Benchmark for filled skutterudite CeRu4Sb12

Bulk modulus. Experiment gives 96.6 GPa (filled skutterudite, single crystal, 4.2 K, ultrasonic phase comparison). Calculations give 106 GPa with PBE+D3, 113 GPa with DFT (LDA), 99.8 GPa with optB86b-vdW, 107 GPa with DFT-PBEsol, 108 GPa with r2SCAN+rVV10, 108 GPa with r2SCAN+D3, 111 GPa with revPBE+D3, 103 GPa with DFT-r2SCAN, 88.3 GPa with RPBE, 107 GPa with r2SCAN+D4, 87.3 GPa with rVV10, 94.9 GPa with DFT-PBE, 89.9 GPa with revPBE and 76.4 GPa with BLYP.

Lattice constant a. In the lab it is 9.266 Å (filled skutterudite) and 9.272 Å. Calculations give 9.189 Å with DFT (LDA), 9.327 Å with DFT-r2SCAN, 9.243 Å with r2SCAN0, 9.265 Å with PBE0, 9.291 Å with r2SCAN+rVV10, 9.248 Å with DFT-PBEsol, 9.268 Å with DFT-HSE06, 9.439 Å with RPBE, 9.277 Å with r2SCAN+D3, 9.205 Å with revPBE+D3, 9.322 Å with optB86b-vdW, 9.295 Å with r2SCAN+D4, 9.443 Å with B3LYP and 9.374 Å with DFT-PBE.

Band gap. Experiment gives 0.05 eV (optical gap, filled skutterudite, optical). Calculations give 0.00 eV with PBE0, 0.20 eV with DFT (LDA), 0.19 eV with revPBE+D3, 0.12 eV with DFT-PBE, 0.00 eV with r2SCAN, corrected for spin-orbit coupling, 0.18 eV with DFT-PBEsol, 0.10 eV with RPBE, 0.11 eV with revPBE, 0.00 eV with DFT-HSE06, 0.00 eV with r2SCAN+D3, 0.22 eV with optB86b-vdW, 0.00 eV with DFT-r2SCAN, 0.00 eV with r2SCAN0 and 0.00 eV with HSEsol.

C11. In the lab it is 155 GPa (filled skutterudite, single crystal, 4.2 K, ultrasonic phase comparison) and 152 GPa (filled skutterudite, single crystal, 77 K, ultrasonic phase comparison). Calculations give 196 GPa with DFT-PBE, 230 GPa with DFT (LDA), 219 GPa with DFT-PBEsol, 210 GPa with DFT-r2SCAN, 161 GPa with BLYP, 180 GPa with rVV10, 216 GPa with r2SCAN+D4, 227 GPa with revPBE+D3, 219 GPa with r2SCAN+D3, 218 GPa with r2SCAN+rVV10, 217 GPa with PBE+D3, 206 GPa with optB86b-vdW, 186 GPa with revPBE and 183 GPa with RPBE.